paratellurite (TeO2): theory against experiment

Formation energy: calculated: r2SCAN+D4 -1.104 eV/atom; SevenNet-0 (machine-learned potential) -1.067 eV/atom; DFT (PBEsol) -1.119 eV/atom; r2SCAN+rVV10 -1.139 eV/atom; SevenNet-l3i5 (machine-learned potential) -1.022 eV/atom; DFT (PBE) -0.771 eV/atom; MACE-MPA-0 (machine-learned potential) -1.212 eV/atom | lab: -322.4 kJ/mol, or -1.114 eV/atom (formation enthalpy, 298 K)
C33: calculated: DFT (PBEsol) 123.2 GPa; DFT (PBE) 119.5 GPa; PET-OMAD-S (machine-learned potential) 153.7 GPa | lab: 108.5 GPa; 106 GPa (paratellurite, single crystal, constant electric field); 105.8 GPa (single crystal)
Lattice constant a: calculated: DFT (PBEsol) 4.821 Å; DFT (PBE) 4.976 Å | lab: 4.81 Å (paratellurite, tetragonal); 4.811 Å (powder X-ray diffraction)
Young's modulus: calculated: DFT (PBEsol) 75.06 GPa; DFT (PBE) 71.36 GPa; PET-OMAD-S (machine-learned potential) 79.43 GPa | lab: 45 GPa
Electronic dielectric constant: calculated: DFT (PBE) 5.603 | lab: 5.38 (alpha, tetragonal paratellurite, single crystal, along c, 300 K, FT-IR reflectance)
C44: calculated: PET-OMAD-S (machine-learned potential) 32.41 GPa; DFT (PBEsol) 31.35 GPa; DFT (PBE) 31.96 GPa | lab: 27 GPa (paratellurite, single crystal)